Computed values

compound, space group, system, functional, remark, result, measured
RuNb, "P4/mmm, No. 123", -, DFT (PBEsol), -, "elastic constant C13 208.3 GPa; elastic constant C33 351.7 GPa; elastic constant C44 54.42 GPa; Poisson's ratio (Voigt–Reuss–Hill average) 0.389; polycrystalline longitudinal sound velocity 5.702 km s⁻¹; speed of sound (shear waves, polycrystal) 2.428 km s⁻¹", -
ZrSi3C2Ge2, "P3m1, No. 156", -, DFT-LDA, -, "near-Fermi-level density of states (DOS, window half-width ≈ 0.2 eV) 0.337 states/eV per atom", -
Bi2S3 (bismuth trisulfide), "R-3m, No. 166", -, GW (G0W0@PBE), -, calculated Eg 1.09 eV, "Bi2S3 (orthorhombic, Pnma): band gap = 1.3 eV"
NbNiSi, F-43m, on the lattice of MoNiSi, DFT-LDA, -, calculated Eg 0.00 eV, -
Sn2N2S, "Immm, No. 71", -, DFT (PBEsol), -, ρ_calc 5.868 g/cm3; avg. NN distance rNN 2.243 angstrom; cell parameter a 3.505 angstrom; unit-cell edge length b 4.173 angstrom; c lattice constant 11.51 angstrom; average distance from the Sn site to its 4 nearest neighbors 2.169 angstrom, -
VAu4O4, "I-42m, No. 121", +2% axial strain in the [001] direction, DFT (PBEsol), -, cell volume per atom 14.9 Å³ per atom, -
Ba2Te3, "I41md, No. 109", -, DFT (PBE), -, bulk modulus 24 GPa, -
B2NP, "Pmm2, No. 25", -, vdW-DF-C09, -, cell volume per atom 11.7 Å³ per atom, -
HfTi3O8, Cmmm, +1% biaxial strain in the (001) plane, HSE06 hybrid DFT, -, calculated Eg^dir 3.661 eV, -
Ti3NbC4, P-43m, -, GFN1-xTB (tight binding), -, bulk modulus 181 GPa, -
Sn2Hf2S3Se5, -, 2D form, DFT-LDA, -, ionization energy 6.26 eV, -
NiPd2IrGe2, "P-4m2, No. 115", "under uniaxial strain of +2.4% in the [100] direction, other dimensions fixed", DFT (PBE), -, "near-Fermi-level density of states (DOS, window half-width ≈ 0.2 eV) 0.424 states/eV per atom; strain energy 5.284 meV per atom; uniaxial stress (+ tensile, − compressive) 4.628 GPa", -
Ti8C5, "R-3m, No. 166", "under biaxial strain of +1.5% in the (0001) plane, other dimensions fixed", DFT (PBEsol), -, avg. NN distance rNN 2.112 angstrom; shortest Ti–neighbor distance in the first coordination shell 2.100 angstrom; longest Ti–X distance (X = first-shell neighbor) 2.171 angstrom, -
Ge3Si, P63mc, +1.5% shear strain between [0001] and [1-100], GFN1-xTB (tight binding), without LO-TO splitting, ω_max(Γ) 324 cm-1, -
Al4Se3S, P3m1, -, HSE06@PBE, -, calculated Eg 1.82 eV, -
AlGaInSb3, "Cm, No. 8", -, PET-OMAD-S+D3(BJ) (machine-learned potential), -, lowest optical phonon frequency at Γ (imaginary shown as negative) 42.31 cm-1, -
PdTi2Si3, "C222, No. 21", -, DFT (PBE), -, formation enthalpy -0.46 eV atom⁻¹, -
NbTaC, "P3m1, No. 156", -1.5% axial strain in the [0001] direction, DFT (PBE), -, cell parameter a 3.139 angstrom; c lattice constant 24.52 angstrom; ρ_calc 11.34 g/cm3; avg. NN distance rNN 2.193 angstrom; shortest Ta–neighbor distance in the first coordination shell 2.189 angstrom; longest Ta–X distance (X = first-shell neighbor) 2.196 angstrom, -
Al2PAs, R3m, +1% biaxial strain in the (0001) plane, HSE06@PBE, -, calculated Eg^dir 2.871 eV, -
TlCN2, "P63/mmc, No. 194", -, optB88-vdW, doubtful, "near-Fermi-level density of states (DOS, window half-width ≈ 0.2 eV) 0.233 states/eV per atom", -
MnCuMg14O16, "P4/mmm, No. 123", (001) in-plane biaxial strain of -1.6%, MACE-MPA-0 (machine-learned potential), -, strain energy 4.283 meV per atom; average in-plane stress (tensile positive) -4.575 GPa, -
CdPbSSe, "P4/mmm, No. 123", -, r2SCAN meta-GGA, -, "near-Fermi-level density of states (DOS, window half-width ≈ 0.2 eV) 0.111 states/eV per atom", -
VTaO5, "Pmm2, No. 25", under +4.5% shear between [010] and [001], DFT (PBE), -, electron effective mass 2.41 mₑ, -
Ti2CN, "R-3m, No. 166", under +2.25% shear between [0001] and [11-20], r2SCAN meta-GGA, -, "near-Fermi-level density of states (DOS, window half-width ≈ 0.2 eV) 0.321 states/eV per atom; average Fermi velocity 6.157 10⁵ m/s; strain energy 3.376 meV per atom; σ_shear 4.795 GPa", -